Simulation summary

- Sr$_2$FeGaO$_5$ (Ima2): PBEsol formation energy -2.3 eV per atom
- Na$_2$CrSiSe$_4$ (Pc): PBE volume 27 Å³ per atom
- Al$_2$SiO$_5$ (C2/c): PBE formation energy -2.8 eV per atom [lab value: Al2SiO5 (sillimanite, Pnma): formation enthalpy -619.8 kcal/mol (298 K)]
- TiNb$_6$Be (Pm$\bar{3}$): r2SCAN net magnetic moment 0.0 μB per atom
- K$_2$MnPdF$_6$ (I4/mmm): r²SCAN+U density 3.90 g/cm³, energy above competing phases 52 meV/atom
- (H$_3$O)V$_4$O$_{10}$ (Pc): r²SCAN+U largest atomic moment 0.66 μB, magnetisation 0.00 T, lead of parallel spins over the best other order -10 meV per magnetic atom
- ScFe$_2$Si$_2$ (Pbcm): r2SCAN volume 13 Å³ per atom [lab value: volume 13.44 Å³/atom (diffraction)]
- LuCrB$_4$ (Cmmm): r2SCAN formation energy -0.7 eV per atom
- Rb$_2$KRhF$_6$ (Fm$\bar{3}$m): r2SCAN net magnetic moment 0.0 μB per atom
- α-Al$_2$O$_3$ (R$\bar{3}$c): r2SCAN electronic permittivity by r2SCAN 3.04 [lab value: electronic permittivity 3.1 (single crystal, 300 K)]
- TbCoGa (Pnma), spin-paired calculation: PBE formation energy -0.5 eV per atom
- NaCoMn$_2$O$_6$ (Cm): PBE net magnetic moment 0.4 μB per atom